{"compound": "K3GdF6", "space_group": "P2_1/c", "method": "r²SCAN", "remark": "without LO-TO splitting", "highest phonon wavenumber at q = 0 (without LO–TO splitting) [1/cm]": 459}
{"compound": "α-Bi2O2(SeO3)", "method": "revPBE+D3", "electronic contribution to the dielectric constant": 5.19}
{"compound": "rock-salt CsH", "space_group": "Fm-3m", "method": "GGA-PBEsol", "ΔE_f [eV per atom]": -0.20, "measured": "formation enthalpy = -54.18 kJ/mol (298 K)"}
{"compound": "Ba(N3)2", "space_group": "P2_1/m", "method": "r²SCAN", "cohesive energy E_coh [eV per atom]": 4.63}
{"compound": "zinc-blende GaAs", "space_group": "F-43m", "method": "RPBE", "remark": "without LO-TO splitting", "highest phonon wavenumber at q = 0 (without LO–TO splitting) [1/cm]": 244, "measured": "highest zone-centre phonon = 269 cm⁻¹ (far-infrared ellipsometry)"}
{"compound": "InBr", "space_group": "Cmcm", "method": "optB88-vdW", "calculated energy gap [eV]": 1.26, "measured": "band gap = 2.13 eV (single crystal, 2 K, wavelength-modulated absorption)"}
{"compound": "dimorphite (As4S3)", "space_group": "Pnma", "method": "r2SCAN+D3", "polycrystalline shear modulus G [GPa]": 5.98, "effective isotropic Young modulus Y [GPa]": 15.2, "polycrystalline Poisson's ratio ν": 0.267, "C11 [GPa]": 18.9, "C12 [GPa]": 7.8, "C13 [GPa]": 7.1}
{"compound": "skutterudite RhAs3", "method": "OFR2", "cell parameter a [Å]": 8.467, "measured": "a = 8.443 Å (skutterudite, 298 K)"}
{"compound": "β-MnB", "method": "r2SCAN0", "Mn spin moment [Bohr magnetons]": 3.52}
{"compound": "tolbachite (CuCl2)", "method": "GGA-PBE", "cell volume per atom [A^3/atom]": 27.9, "measured": "volume = 21.92 Å³/atom (diffraction)"}
{"compound": "half-Heusler TiNiSn", "space_group": "F-43m", "method": "vdW-DF3-opt2", "ΔE_f [eV per atom]": -0.56}
{"compound": "columbite CaNb2O6", "method": "revTPSS", "cell parameter a [Å]": 15.059, "unit-cell edge length b [Å]": 5.778, "c-axis length [Å]": 5.228, "measured": "a = 14.981, b = 5.749, c = 5.224 Å (powder, X-ray diffraction, on the paper's own axes)"}
{"compound": "Ni3Si", "space_group": "Pm-3m", "method": "vdW-DF-cx", "cell parameter a [Å]": 3.472, "measured": "a = 3.504 Å"}
{"compound": "LiGdF4", "space_group": "I41/a", "method": "PBE0", "Gd spin moment [Bohr magnetons]": 6.88}
{"compound": "ErVO4", "space_group": "I4_1/amd", "method": "r2SCAN+D4", "polycrystalline shear modulus G [GPa]": 58.0, "effective isotropic Young modulus Y [GPa]": 154, "polycrystalline Poisson's ratio ν": 0.332, "C11 [GPa]": 281, "C12 [GPa]": 56.1, "C13 [GPa]": 94.4, "measured": "C11 = 256.6 GPa (Brillouin scattering), C12 = 53 GPa (Brillouin scattering), C13 = 79 GPa (Brillouin scattering)"}
{"compound": "antifluorite Mg2Ge", "space_group": "Fm-3m", "system": "at the r2SCAN geometry", "method": "HSE", "remark": "on the structure from r²SCAN, of the electrons alone, at long wavelengths", "refractive index": 3.66, "birefringence magnitude": 0.000, "measured": "refractive index = 3.9 (at 550 nm, approximate value)"}